- Sc2AlP3 (P-6m2), at 7.5 GPa: r2SCAN+rVV10 DOS near E<sub>F</sub> (about ±0.2 eV) 0.160 states/eV per atom
- tetragonal K<sub>2</sub>SnCl<sub>6</sub> (P4/mnc), +1.5% uniaxial strain along [001]: DFT-PBE (remark: doubtful) hole conductivity effective mass (directional harmonic mean) 1.904 mₑ
- trigonal TlGaAlSb<sub>3</sub> (P3m1): hybrid DFT (HSE06) calculated band gap 0.0 eV
- wurtzite InSb (P6<sub>3</sub>mc): DFT-PBEsol atomic volume 34 A^3/atom; vs experiment: InSb (F-43m): volume = 33.98 Å³/atom (diffraction)
- cubic In<sub>2</sub>O (Pn-3m): DFT (LDA) (remark: without LO-TO splitting) ω<sub>max</sub>(Γ) 336 cm^-1
- trigonal ordered InSe<sub>0.75</sub>S<sub>0.25</sub> (P3m1): PET-MAD-S 1.6+D3(BJ) (machine-learned potential) ΔE<sub>f</sub> -0.7 eV/atom
- Al4InN5 (R-3m): DFT (r2SCAN) ΔE<sub>f</sub> -1.0 eV/atom
- W3ReO12 (Im-3m): DFT-PBE (remark: doubtful) DOS near E<sub>F</sub> (about ±0.4 eV) 0.131 states/eV per atom